Computed values

Within DFT-LDA, trigonal tellurium(10$\bar{1}$1) surface in P3$_2$21, No. 154 (film thickness 8.5 Å) is found to have a surface energy γ of 0.43 J m⁻².

Within GGA-PBE, zinc-blende cadmium sulphide is found to have an E$_f$ of -0.64 eV atom⁻¹. Measurements on it find a formation enthalpy of -147.6 kJ/mol (powder, 298 K, oxide melt drop solution calorimetry).

Within r²SCAN+D4, an ultrathin sheet of antimony(III) telluride in R$\bar{3}$m, No. 166 (3-layer) is found to have a computed energy band gap of 0.32 eV. In experiments on bulk Sb2Te3 (R-3m), the band gap is 0.28 eV.

Within r2SCAN meta-GGA, a Ga atom occupying a Si lattice site (Ga$_{\mathrm{Si}}$) (site 1 of 5) in ordered Sn$_{0.0625}$Ge$_{0.0625}$Si$_{0.875}$ in P$\bar{4}$2m, No. 111 (1/28 substitution) (remark: doubtful: it includes the strain energy of another functional's geometry) is found to have a ΔE$_{sub}$ of 0.54 eV.